DFT results

LDA gives a B-on-C substitution (site 1 of 3) in AlW2Ti2C3 (P6_3mc) (16.7% B) a density of states within about 0.4 eV of the Fermi energy of 0.250 states/eV per atom.

HSE06 gives TaSc10Ge5 (C2/m) (close pair) (remark: doubtful: it includes the strain energy of another functional's geometry) a pairwise interaction energy ΔE_int (positive = repulsive) of -0.380 eV.

BLYP predicts that a neutral Ca-on-Ir antisite in BaCaIr2N2 (P-4m2) (24-atom cell) has a density of states within about 0.4 eV of the Fermi energy of 0.374 states/eV per atom.

PBEsol gives the (100) surface plane of AgCoY4 (C2/c) (8.1 Å film) an average nearest-neighbor distance of 2.719 Å and a minimum nearest-neighbour distance of 2.528 Å.

r2SCAN gives Si substituting for Sb in FrMnSb (P4/nmm) (1 in 8) a ΔE_sub of 1.92 eV.

HSE06 predicts that the (110) surface plane of Ni2PdPtFe2 (P4/mmm) (5.6 Å film) has a total magnetic moment per atom of 1.52 μ_B/atom.

HSE06 gives the (100) surface plane of GaPt2Fe (I4/mmm) (7.8 Å film) (remark: doubtful: the cells may be in different spin or electronic states, so their differences needn't come from the stated change) a spin polarisation near the Fermi level of -8.08 % and a maximum local spin moment of 3.592 μB.

r2SCAN gives MnK2I6 (Fm-3m) a cell volume per atom of 39.4 A^3/atom.

BEEF-vdW predicts that a Sb-on-As substitution (site 5 of 6) in Ga5BAs6 (P1) (1 in 24) (remark: doubtful: it includes the strain energy of another functional's geometry) has a ΔE_sub of -0.04 eV.

PBEsol gives an atomically thin sheet of Sn2CdO2Br2 (C2/m) (3 layers) an IP of 5.73 eV.

PBEsol gives NiIrTiSc (F-43m) an elastic constant C44 of 64.60 GPa, a Poisson's ratio (Hill) of 0.384, a longitudinal wave speed cL in a polycrystal of 4.943 km/s, a transverse wave speed cT in a polycrystalline solid of 2.143 km/s and a Debye temperature from elastic constants of 293.3 K.

HSE06 gives SnGe4C (I-4m2) a density of states within about 0.4 eV of the Fermi energy of 0.113 states/eV per atom.

WC predicts that the (110) surface plane of L21 AlCo2Ti (6.1 Å film) (remark: doubtful: it includes the strain energy of another functional's geometry) has an E_surf of 2.48 J/m².

PBEsol gives BiPd8P3 (Cm) (remark: doubtful: the cell and its end members may not have kept one structure) a mixing energy relative to Pd2P and Pd2Bi in the Cmc21 structure of -15.74 meV/atom.

BEEF-vdW gives the (100) surface plane of Pd2Pt5Mg (I4/mmm) (9.7 Å film) a density of states within about 0.2 eV of the Fermi energy of 1.231 states/eV per atom.

LDA gives BaPbAl4O8 (Pm) a formation energy of -3.14 eV per atom.

mBEEF gives a neutral Ir-site vacancy in Pt4IrMg5 (P4/mmm) (40-atom cell, from the pure elements) (remark: doubtful: it includes the strain energy of another functional's geometry) a formation energy of 0.46 eV.

MACE-MPA-0 (machine-learned potential) predicts that Bi2PtRuTi2 (I-42d) has a bulk modulus B of 118 GPa.

PBEsol predicts that the (110) surface plane of RuTaO4 (I4_1md) (9.6 Å film) (remark: doubtful) has a workfunction of 6.23 eV.

r²SCAN50 predicts that a Nb-on-Al substitution in w-AlN (1 in 24) has a computed E_LUMO − E_HOMO of 5.464 eV and a total magnetization of the cell of 2 μB.

r²SCAN+SOC gives a neutral Ta-site vacancy (site 2 of 3) in Ta5HfC6 (P-3m1) (48-atom cell) a density of states within about 0.4 eV of the Fermi energy of 0.270 states/eV per atom.

LDA predicts that SnPbSb2O4Cl2 (Amm2) (remark: doubtful: it includes the strain energy of another functional's geometry) has a formation energy of -1.53 eV per atom.

HSE06 gives a neutral Zr-on-Cu antisite in Zr4CuP (P4/mcc) (24-atom cell) a density of states within about 0.4 eV of the Fermi energy of 0.632 states/eV per atom.

r2SCAN gives a neutral C interstitial in Ti3IrCo2 (P4/mmm) (24-atom cell, from the pure elements) (remark: doubtful: it includes the strain energy of another functional's geometry) a formation energy of 0.16 eV.

MACE-MPA-0 (machine-learned potential) gives Zr5Hf4Mg (P4/mmm) a formation energy of 0.03 eV per atom.

PBEsol+U gives scheelite-type ScVO4 (I41/a) a computed largest energy gap near the Fermi level of 2.687 eV and a computed E_LUMO − E_HOMO of 2.687 eV. Experiment gives ScVO4 (I41/amd) an optical gap of 3.49 eV (77 K, lowest band of the luminescence excitation spectrum).

MS2 predicts that InAl4AsPSb3 (Cm) (remark: doubtful: it includes the strain energy of another functional's geometry) has a mixing energy relative to InAl4As2Sb3 and InAl4P2Sb3 in the Cm structure of 0.423 meV/atom.

r²SCAN+D3(BJ)-ATM gives VLuO4 (Cmcm) a computed largest energy gap near the Fermi level of 3.621 eV and a computed E_LUMO − E_HOMO of 3.621 eV. As measured, VLuO4 (I41/amd) has a band gap of 3.76 eV (optical absorption).

BLYP gives an Au-on-Ni substitution (site 2 of 3) in Al6Cu2Ni3Co (P4mm) (16.7% Au) a density of states within about 0.4 eV of the Fermi energy of 0.339 states/eV per atom, a spin polarisation near the Fermi level of 2.81 %, a total magnetization of the cell of 0.663 μB and a maximum local spin moment of 0.356 μB.

HSE06 predicts that a neutral B vacancy (site 7 of 8) in Fe5Co3B8 (Pm) (32-atom cell) has a density of states within about 0.4 eV of the Fermi energy of 0.233 states/eV per atom, a spin polarisation near the Fermi level of -12.70 %, a total magnetization of the cell of 29.94 μB and a maximum local spin moment of 2.651 μB.

r2SCAN predicts that SrPtZn (P63/mmc) has a cell volume per atom of 23.6 A^3/atom.

SOGGA predicts that Al2Ga2PtIr3Zr4 (Imm2) has a density of states within about 0.4 eV of the Fermi energy of 0.592 states/eV per atom.